DFT results

* HfTi2Sr3O9 [P-3m1, trigonal]: TASK calculated smallest direct gap 3.426 eV
* InZn2LaMg [I-4m2, tetragonal]: HISS density of states within about 0.2 eV of the Fermi level 0.443 states/eV per atom
* Be4SO7 [F-43m, cubic]: GGA-PBEsol (remark: doubtful) mean electronic relative permittivity 3.459, mean lattice thermal conductivity at 300 K 44.13 W/(m K), mean lattice thermal conductivity at 300 K with a single isotope of each element 44.28 W/(m K), long-wavelength refractive index (mean over directions) 1.860
* Rh2Y2Mg [Immm, orthorhombic], under 1.5 GPa pressure: MACE-MPA-0 (machine-learned potential) volume 20.9 Å³ per atom
* BiY2O2 [I4/mmm, tetragonal]: HSE06 volume 20.1 Å³ per atom
* FeGe2 [I4/mcm]: MACE-MPA-0 (machine-learned potential) (remark: without LO-TO splitting) highest zone-center phonon 244 cm⁻¹
* chalcopyrite SnMgSb2: GGA-PBEsol (remark: without LO-TO splitting) highest zone-center phonon 252 cm⁻¹
* AlSc4N5 [I4/m, tetragonal]: r²SCAN hole mass (harmonic mean over directions) 0.385 m_e, shear modulus (Hill average) 163.7 GPa, Young's modulus (Hill average) 392.9 GPa, elastic constant C11 422.1 GPa, elastic constant C12 119.8 GPa
* zincblende MgSe [F-43m, cubic], under biaxial strain of +1.5% in the (001) plane: LDA (remark: without LO-TO splitting) highest zone-center phonon 279 cm⁻¹
* GaAuTi [F-43m, cubic]: PET-OMat-S (machine-learned potential) formation energy -0.41 eV per atom
* In5PSb4 [I-4, tetragonal]: GGA-PBEsol bulk modulus 46 GPa
* AlIn3Sb4 [Amm2, orthorhombic]: r2SCAN+D3(BJ)-ATM volume 33.2 Å³ per atom
* Cs2RbWO3F3 [R3]: HSE06 calculated band gap 6.14 eV
* ScAg2NaCl6 [R-3, rhombohedral]: GGA-PBEsol elastic constant C44 11.63 GPa, highest zone-centre vibration of the computed cell 280.7 cm⁻¹, energy of mixing from Na3ScCl6 and Ag3ScCl6 in the R-3 structure -2.888 meV/atom, Poisson's ratio (Hill average) 0.343, longitudinal speed of sound in a polycrystal 3.526 km/s, transverse speed of sound in a polycrystal 1.723 km/s
* In3Ga3AlSb7 [R3m]: LDA (remark: doubtful: it includes the strain energy of another functional's geometry) formation energy -0.08 eV per atom
* SnCuPdSc [F-43m, cubic]: optB86b-vdW volume 16.9 Å³ per atom
* NbRuMo4 [Cmm2]: GGA-PBEsol lowest optical phonon at the zone centre (negative if imaginary) -99.59 cm⁻¹
* In4PSb3 [R3m, rhombohedral], under biaxial strain of -3% in the (0001) plane: HSE06 density of states within about 0.2 eV of the Fermi level 0.027 states/eV per atom, energy relative to the unstrained cell 19.51 meV/atom, mean in-plane stress, positive in tension -3.317 GPa
* Mo2HfSi2C5 [P3m1, trigonal]: r²SCAN lowest optical phonon at the zone centre (negative if imaginary) 37.06 cm⁻¹
* Nb2Au3 [Immm]: r²SCAN formation energy -0.14 eV per atom
* WZrN2 [P-6, hexagonal]: r²SCAN formation energy -1.14 eV per atom
* V2ZnO6 [C2, monoclinic]: N12-SX calculated band gap 4.06 eV; vs lab value: V2ZnO6 (C2/m): band gap 2.09 eV (powder, diffuse reflectance)
* Ge3S2Se4 [P-3m1, trigonal]: rVV10 bulk modulus 38 GPa
* Ca2In2O5 [I-42m]: DSH calculated smallest direct gap 4.293 eV